Simulation summary

According to HSE06, α-SnO (P4/nmm) has a calculated band gap of 0.75 eV. In experiments on SnO (P4/nmm), the band gap is 0.7 eV (indirect, approximate).
According to rVV10, perovskite GdScO₃ has a volume of 12.8 Å³ per atom. In experiments on it, the volume is 12.47 Å³/atom (diffraction).
At the r²SCAN level, Nd2 O7 Ti2 (P2₁) shows a static permittivity of 37.1. In experiments on it, the static permittivity is 36 (ceramic, at 9.1 GHz).
According to rev-vdW-DF2, Ba1 Mn2 P2 (I4/mmm) has a bulk modulus of 91 GPa.
At the HSE06+D3 level, rhombohedral perovskite CsGeCl₃ shows a calculated least direct gap of 2.47 eV.
According to GGA-PBE, cubic Laves phase NdPt₂ has an energy of formation of -1.04 eV per atom. Experiment gives it a formation enthalpy of -1.015 eV/atom (powder, direct synthesis calorimetry).
According to r2SCAN0, CdSiP₂ chalcopyrite has an isotropic shear modulus of 45.5 GPa, an isotropic Young's modulus of 117 GPa, an isotropic Poisson's ratio of 0.281, an elastic constant C11 of 136 GPa, an elastic constant C12 of 62.3 GPa and an elastic constant C13 of 71.1 GPa.
According to GGA-PBE, WCl6 (R-3) has a calculated least direct gap of 1.93 eV.
At the r2SCAN+D3 level, CsCl-type TiRu shows a volume of 14.2 Å³ per atom. Experimentally, TiRu (Pm-3m) has a volume of 14.42 Å³/atom (diffraction).
According to B3LYP, IrO2 (P42/mnm) has a lattice constant a of 4.528 Å and a lattice constant c of 3.170 Å. Experimentally, it has a = 4.499, c = 3.155 Å (rutile).
At the optB86b-vdW level, tetragonal Na₃SbS₄ (P-42₁c) shows a lattice constant a of 7.104 Å and a lattice constant c of 7.247 Å. Experiment gives it a = 7.16, c = 7.291 Å (tetragonal, powder, structural analysis from earlier work).
According to r²SCAN, cubic Laves phase LaRh₂ has a lattice constant a of 7.650 Å. In experiments on it, a = 7.64 Å (C15 Cu2Mg type).
According to HSE06, AlB2-type LuB₂ has a lattice constant a of 3.231 Å and a lattice constant c of 3.734 Å. Experimentally, it has a = 3.246, c = 3.704 Å (hexagonal).
According to r2SCAN+U with independent particles and HSE06's gap, where absorption reaches 1 per μm, Ni3 O6 Te1 (R3) (lattice parameters and atomic positions from r2SCAN+U) (remark: by direct transitions alone, 0.69 eV above the indirect gap) has a calculated optical gap of 4.06 eV. In the lab, it shows an optical gap of 2.6 eV (roughly, the onset of strong interband transitions, at 4.2 and 300 K, from optical transmittance, on a single crystal).
At the BLYP level, pyrophanite (MnTiO₃) (remark: without LO-TO splitting) shows a top optical phonon of 615 cm⁻¹. Experiment gives MnTiO3 (R-3) a highest zone-centre phonon of 684 cm⁻¹ (ilmenite, ceramic, 300 K, Raman spectroscopy).
At the HSE06 level, YAg (Pm-3m) shows a lattice constant a of 3.645 Å. Measurements on it find a = 3.619 Å (300 K).
According to GGA-PBE, Sr-åkermanite (Sr₂MgSi₂O₇) has an energy of formation of -2.98 eV per atom. In experiments on it, the formation enthalpy is -921.74 kcal/mol, or -3.3309 eV/atom (298 K).
At the r²SCAN level, As1 Cs3 (P6₃cm) shows an energy of formation of -0.41 eV per atom.
According to HSE06+D3, chalcopyrite LiInTe₂ has a lattice constant a of 6.288 Å and a lattice constant c of 12.463 Å. Experimentally, it has a = 6.398, c = 12.46 Å.
At the BLYP level, BiNbO4 (Pnna) shows an energy of formation of -2.21 eV per atom.
At the revPBE+D3 level, galena (PbS) (Fm-3m) shows a longitudinal speed of sound of 3.61 km/s, a transverse speed of sound of 2.04 km/s and a Debye temperature of 218 K. When it is measured, the longitudinal speed of sound is 3450 m/s (300 K, ultrasonic pulse-echo), the transverse speed of sound is 2.05 km/s (from the shear modulus and density) and the Debye temperature is 227 K (200 K, calorimetric).
According to r²SCAN, skutterudite IrSb₃ has a cohesive energy of 4.09 eV per atom.
According to vdW-DF2, matlockite-type PbBrF has a bulk modulus of 33 GPa.
At the r²SCAN level, wakefieldite (YVO₄) (remark: of the electrons alone, at long wavelengths) shows a refractive index of 1.99 and a birefringence of 0.189. In experiments on it, the refractive index is 1.97 (at 800 nm) and the size of the birefringence is 0.2268 (single crystal, at 589 nm, positive uniaxial).
At the r²SCAN level, double perovskite Ba₂EuSbO₆ shows a cohesive energy of 5.33 eV per atom.
At the HSE06 level, orthorhombic CsPbBr₃ shows a calculated band gap of 2.73 eV.
At the r2SCANh level, BiMg2VO6 (Pnma) (remark: of the electrons alone, at long wavelengths) shows a refractive index of 1.91 and a birefringence of 0.139.
At the revPBE+D3, Reuss's bound, as under hydrostatic pressure level, titanite-type CaSi2O5 (C2/c) shows a bulk modulus of 162 GPa. Experimentally, it has a bulk modulus of 178.2 GPa (titanite A2/a, isothermal, A2/a phase stable above about 0.2 GPa, K' fixed at 4, high-pressure X-ray diffraction).
According to B3LYP, B1 YS has a lattice constant a of 5.577 Å. When it is measured, a = 5.47 Å (NaCl type, at 1:1 composition, vacancies on both sublattices).
At the r²SCAN level, Na₃Li(SO₄)₂·6H₂O (R3c) shows an isotropic shear modulus of 16.5 GPa, an isotropic Young's modulus of 42.7 GPa, an isotropic Poisson's ratio of 0.293, an elastic constant C11 of 58.9 GPa, an elastic constant C12 of 23.6 GPa and an elastic constant C13 of 21.3 GPa.
According to vdW-DF3-opt2, Ca4GdO(BO3)3 (Cm) has an energy of formation of -3.18 eV per atom.
At the vdW-DF3-opt2 level, Au1 Se1 (C2/m) shows a lattice constant a of 7.975 Å, a lattice constant b of 3.751 Å, a lattice constant c of 6.462 Å and a cell angle β of 108.14 degrees. In the lab, it shows a = 8.355, b = 3.663, c = 6.262 Å (X-ray diffraction, on the paper's own axes).